Calculated properties

monoclinic ordered Ba0.5Sr0.25Ca0.25O (P2/m, monoclinic), +3.6% shear strain between [100] and [010] | DD-r²SCANH | calculated Eg (direct): 4.834 eV
hexagonal rubidium zinc arsenide (RbZnAs) (P-6m2, hexagonal), on the lattice of KZnAs | DFT-HSE06 | calculated Eg (direct): 1.275 eV
rhombohedral Ca2YSbO6 (R3, rhombohedral) | DFT-HSE06 | calculated Eg (direct): 5.876 eV
orthorhombic AlInSrTeSe3 (Aem2, orthorhombic) | HISS | calculated Eg (direct): 2.722 eV
tetragonal silver manganese indium telluride (AgMn2InTe4) (I-42m, tetragonal), +1.5% biaxial strain in the (001) plane, other dimensions held | MS0 | calculated Eg (direct): 1.342 eV
monoclinic ordered CuAlSe0.5S0.5Te (C2, monoclinic) | DFT-HSE06 | calculated Eg (direct): 1.868 eV | harmonic mean of the directional hole effective masses: 0.370 m_0
trigonal GaB2NP2 (P3m1, trigonal) | DFT-PBEsol | calculated Eg (direct): 0.979 eV
tetragonal AlB4N5 (I-4m2, tetragonal) | GW (G0W0 from r²SCAN) | calculated Eg (direct): 5.335 eV
2H-molybdenum(IV) telluride (P6_3/mmc, hexagonal), +2% uniaxial strain along [0001], other dimensions held | DFT (LDA) | calculated Eg (direct): 1.002 eV [lab value: MoTe2 (P63/mmc): smallest direct gap 1.06 eV (roughly, as the A exciton's energy, at an unstated temperature, by spectroscopic ellipsometry, on exfoliated multilayer flakes)]
rhombohedral ordered In0.2Ga0.6Al0.2P (R3m, rhombohedral) | DFT-HSE06 | calculated Eg (direct): 1.983 eV
rhombohedral CaSb2SnO6 (R3, rhombohedral), +2.25% shear strain between [1-100] and [0001] | optB88-vdW | calculated Eg (direct): 3.170 eV
monoclinic tellurium disulfide (C2, monoclinic) | evGW0@PBEsol | calculated Eg (direct): 2.205 eV
rhombohedral magnesium aluminum gallium selenide (Mg3AlGaSe6) (R3m, rhombohedral), +3% uniaxial strain along [1-100] | HSE06+D3(BJ) | calculated Eg (direct): 0.570 eV
tetragonal CuAg2AsS4 (I-4, tetragonal) | MS2 | calculated Eg (direct): 0.559 eV
monoclinic AlB5Sb5As (Pm, monoclinic) | DFT-PBEsol | calculated Eg (direct): 0.542 eV
Sc4Al3N7 (R3m) | HISS | calculated Eg (direct): 3.194 eV
rhombohedral silver aluminum disulfide (R-3m, rhombohedral), -2.4% uniaxial strain along [1-100] | r²SCAN50 | calculated Eg (direct): 5.644 eV [lab value: AgAlS2 (I-42d): band gap 3.19 eV (the energy of the direct band-edge exciton, at 300 K, by thermoreflectance spectroscopy, on a single crystal)]
Ba2LuO3F (P4/nmm) | SOGGA | calculated Eg (direct): 3.037 eV
rhombohedral ZrSiC2 (R3m, rhombohedral) | DFT-HSE06 | calculated Eg (direct): 1.573 eV
trigonal SnHf2SSe5 (P3m1, trigonal), +2.4% uniaxial strain along [11-20], other dimensions held | r²SCAN+D3(BJ) | calculated Eg (direct): 1.411 eV
In2O3 (C2/m) | AM05 | calculated Eg (direct): 0.540 eV [lab value: In2O3 (Ia-3): band gap 2.7 eV]
cubic platinum dinitride (Pa-3, cubic), +1.5% uniaxial strain along [001] | DFT-HSE06 | calculated Eg (direct): 2.493 eV
Sr2Ga2Al2TeS7 (Cm), -1.2% uniaxial strain along [100] | DFT-HSE06 | calculated Eg (direct): 3.804 eV
two-layer pseudowollastonite (monocalcium silicate) (C2/c, monoclinic), -1% biaxial strain in the (001) plane | BEEF-vdW | calculated Eg (direct): 5.156 eV
monoclinic barium silver gold oxide (Ba2AgAuO4) (C2/m, monoclinic) | DFT-HSE06 | calculated Eg (direct): 2.695 eV | harmonic mean of the directional hole effective masses: 1.110 m_0 | Voigt–Reuss–Hill shear modulus: 24.35 GPa | isotropic Young's modulus in the Voigt–Reuss–Hill (VRH) scheme: 66.19 GPa | ν_VRH: 0.359 | speed of sound (longitudinal, polycrystalline): 3.846 km s⁻¹
rhombohedral zinc monoselenide (R3m, rhombohedral), -1% biaxial strain in the (0001) plane | mBJ | calculated Eg (direct): 2.747 eV [lab value: unstrained ZnSe (cubic, F-43m): band gap 2.6 eV]
H2InBr5 (P1), on the lattice of H2GaBr5 | r²SCAN+rVV10 | calculated Eg (direct): 3.187 eV
Sc4Ge2Br3Cl (Cm), on the lattice of Y4Ge2Br3Cl | DFT-r2SCAN | calculated Eg (direct): 0.594 eV
rhombohedral Ga3In4P3As4 (R3m, rhombohedral), +3% uniaxial strain along [0001] | PBE0 | calculated Eg (direct): 1.077 eV | strain-induced change in total energy: 8.553 meV/atom | uniaxial stress (+ tensile, − compressive): 3.676 GPa
trigonal GaB2P2Sb (P3m1, trigonal) | DFT-HSE06 | calculated Eg (direct): 1.173 eV | harmonic mean of the directional hole effective masses: 0.238 m_0
chalcopyrite beryllium silicon nitride (I-42d, tetragonal) | evGW0@r²SCAN | calculated Eg (direct): 5.234 eV
BaAg2SiS4 (I222), on the lattice of BaAg2SiSe4 | DFT-HSE06 | calculated Eg (direct): 2.580 eV [lab value: unstrained BaAg2SiS4 (I-42m): smallest direct gap 2.7 eV (powder, diffuse reflectance)]